DFT results

cubic CsSnBr3 in Pm-3m
functional: DFT-PBEsol
mean atomic volume: 38.0 Å3/atom

InSc<sub>2</sub>BiN<sub>4</sub> in P4/mmm, +2% biaxial strain parallel to (001)
functional: PET-OMat-S (machine-learned potential)
mean atomic volume: 13.8 Å3/atom

tetragonal ZrO<sub>2</sub>
functional: DFT-PBEsol
mean atomic volume: 11.2 Å3/atom
lab value: volume = 11.13 Å³/atom (diffraction)

2H-GaAs, +1.5% biaxial strain parallel to (0001)
functional: RPBE
mean atomic volume: 25.1 Å3/atom
lab value: unstrained GaAs (F-43m): volume = 22.59 Å³/atom (diffraction)

ordered Hf<sub>0.5</sub>Zr<sub>0.5</sub>S<sub>2</sub> in P-3m1, +2.4% biaxial strain parallel to (0001)
functional: PET-MAD-S 1.6+D3(BJ) (machine-learned potential)
mean atomic volume: 23.3 Å3/atom

TiVCN in P4/mmm
functional: CHGNet 0.3.0 (machine-learned potential)
mean atomic volume: 9.4 Å3/atom

BAlN2 in P3m1
functional: DFT-r2SCAN
mean atomic volume: 8.2 Å3/atom

Al<sub>3</sub>YN<sub>4</sub> in Pm
functional: DFT-PBE
mean atomic volume: 12.4 Å3/atom

ZnLiSb in P6<sub>3</sub>mc, +1.2% [010] uniaxial strain
functional: PET-OMat-S (machine-learned potential)
mean atomic volume: 20.8 Å3/atom

Mn<sub>2</sub>ThSi<sub>2</sub> in I4/mmm
functional: DFT-PBEsol
remark: not the ground state
mean atomic volume: 16.0 Å3/atom
lab value: volume = 16.70 Å³/atom (diffraction)

SiGe in P-3m1
functional: DFT-PBE
mean atomic volume: 22.0 Å3/atom

Al<sub>2</sub>Ni<sub>2</sub>CoTi in Amm2
functional: PET-OMat-S (machine-learned potential)
mean atomic volume: 12.6 Å3/atom

OsNbLi<sub>2</sub>O<sub>6</sub> in R3
functional: DFT (LDA)
mean atomic volume: 10.1 Å3/atom

Ga<sub>2</sub>Li<sub>2</sub>SeTe<sub>3</sub> in Fmm2
functional: MACE-MPA-0 (machine-learned potential)
mean atomic volume: 26.6 Å3/atom

wurtzite MgO in P6<sub>3</sub>mc, -2% biaxial strain parallel to (10-10)
functional: PET-OMAD-S (machine-learned potential)
mean atomic volume: 11.7 Å3/atom
lab value: unstrained MgO (Fm-3m): volume = 9.33 Å³/atom (diffraction)

ordered Sc<sub>0.5</sub>Ga<sub>0.5</sub>N in R-3m
functional: DFT-PBE
mean atomic volume: 10.7 Å3/atom